First-principles data

* tetragonal W2Ru2GeSi7 [P4mm]: MACE-MPA-0 (machine-learned potential) B_0 215 GPa
* TaNb2W2Mo [Amm2]: r²SCAN calculated band gap 0.00 eV
* hexagonal La2O3: LDA volume per atom 15.8 Å3/atom [lab value: La2O3 (Ia-3): volume = 18.62 Å³/atom (diffraction)]
* triclinic Zn3HgW2O8 [P1]: r²SCAN lowest q = 0 optical phonon frequency ν_opt (minus sign if imaginary) 29.47 1/cm, orientationally averaged electronic relative permittivity ε_r,∞ 6.248, directionally averaged long-wavelength refractive index 2.500
* cubic CaCu5 [F-43m]: GGA-PBEsol electron-phonon resistivity at 300 K 14.9 micro-ohm cm
* tetragonal ZrIr2Pd [P4/mmm]: PET-OMat-S (machine-learned potential) G_VRH 126.8 GPa, polycrystalline Young's modulus (Hill) 319.6 GPa, elastic stiffness constant C11 350.9 GPa, elastic stiffness constant C12 157.1 GPa, elastic stiffness constant C13 161.9 GPa, elastic stiffness constant C33 331.8 GPa
* A15 V3Au [Pm-3n], -1.2% biaxial strain in the (001) plane: GGA-PBEsol (remark: doubtful: the average over energy may be far from the value at the Fermi level itself, and can even change the other way) N(E) within ~0.2 eV of E_F 1.714 states/eV per atom
* monoclinic Pt2AgAu [P2/m], +2% (001) biaxial strain, out-of-plane dimension fixed: HSE (remark: without LO-TO splitting) highest optical phonon frequency at Γ 177 1/cm
* rhombohedral Nb2Si3C5 [R3m]: r²SCAN ρ 4.618 g/cm3, ⟨d_NN⟩ 1.947 Å, a 3.181 Å, mean bond length between the Nb site and its 4 nearest neighbours 2.071 Å
* cubic Hf2PdGa [Fm-3m]: PET-MAD-S 1.6 (machine-learned potential) elastic stiffness constant C11 132.9 GPa, elastic stiffness constant C12 157.7 GPa, elastic stiffness constant C44 40.46 GPa
* hexagonal VZr2 [P6/mmm]: r2SCAN+D3(BJ)-ATM net magnetic moment μ 0.45 μ_B/atom
* tetragonal K2CdPbO4 [I-42m]: GGA-PBEsol formation energy per atom -1.12 eV per atom
* alpha′-Ga2S3 [Cc], -1.2% biaxial strain parallel to (001): SCAN+rVV10 (remark: doubtful: the cell isn't fully relaxed) volume per atom 21.0 Å3/atom [lab value: unstrained Ga2S3 (Cc): volume = 21.34 Å³/atom (294 K, diffraction)]
* orthorhombic Mg5S3SeTe [Imm2]: GGA-PBEsol (remark: without LO-TO splitting) highest optical phonon frequency at Γ 371 1/cm
* rhombohedral LiLuC2O6 [R-3], [0001] axis strained uniaxially by +0.8%: r²SCAN lowest q = 0 optical phonon frequency ν_opt (minus sign if imaginary) 98.60 1/cm, orientationally averaged electronic relative permittivity ε_r,∞ 2.873, directionally averaged long-wavelength refractive index 1.695, optical birefringence (extraordinary minus ordinary) -0.213
* tetragonal CaS3 [P-421m]: optB88-vdW calculated band gap 1.52 eV
* monoclinic VSi2I6 [C2/m]: rVV10 m_e* 0.40 mₑ
* cubic NaIn2GaF6 [Fm-3m]: PET-MAD-S 1.6 (machine-learned potential) polycrystalline P-wave velocity 3.987 km/s, polycrystalline shear wave velocity 1.943 km/s, Debye temperature (elastic) 264.3 K
* MgLi2SnSSe3 [Cm]: GGA-PBEsol G_VRH 13.45 GPa, polycrystalline Young's modulus (Hill) 35.83 GPa, Hill-averaged Poisson ratio 0.332, polycrystalline P-wave velocity 3.831 km/s, polycrystalline shear wave velocity 1.920 km/s
* Mo2Ag2Cu [I4mm], +0.8% uniaxial strain along [001]: HISS N(E) within ~0.2 eV of E_F 0.557 states/eV per atom, strain energy E_s 0.477 meV per atom, axial stress under uniaxial loading (tensile positive) 1.094 GPa
* L12 MnNi3, [110] axis strained uniaxially by +2%: HSE volume per atom 11.7 Å3/atom [lab value: unstrained MnNi3 (Pm-3m): volume = 11.60 Å³/atom (diffraction)]
* monoclinic Ba2CdB2O6 [C2/m]: SevenNet-0 (machine-learned potential) formation energy per atom -2.51 eV per atom
* orthorhombic BeZn2S3 [Imm2]: GGA-PBEsol volume per atom 17.4 Å3/atom
* orthorhombic K3NbO4 [Imm2]: r²SCAN m_e* 0.64 mₑ
* orthorhombic HgCd3Se2Te2 [Cmm2]: mTASK direction-averaged hole mass m_h (harmonic mean) 0.243 mₑ
* tetragonal Ti3HfCu2 [P4/mmm], same cell size and shape as Sc3HfCu2: GGA-PBEsol net magnetic moment μ 0.21 μ_B/atom
* alpha-CdP2, [010] axis strained uniaxially by -1.5%: r²SCAN strain energy E_s 0.992 meV per atom, axial stress under uniaxial loading (tensile positive) -0.903 GPa
* trigonal Ti4S5Te3 [P3m1]: r2SCAN+D3(BJ) N(E) within ~0.4 eV of E_F 0.461 states/eV per atom
* tetragonal YPdZnGe2 [I-4m2]: GGA-PBEsol volume per atom 17.6 Å3/atom
* orthorhombic OsCu5 [Cmmm], same cell size and shape as OsPt5: LDA N(E) within ~0.2 eV of E_F 0.937 states/eV per atom
* monoclinic TiGeSi [C2/c]: HSE N(E) within ~0.2 eV of E_F 0.286 states/eV per atom
* monoclinic ReSeTe [Pm]: optB88-vdW formation energy per atom 0.01 eV per atom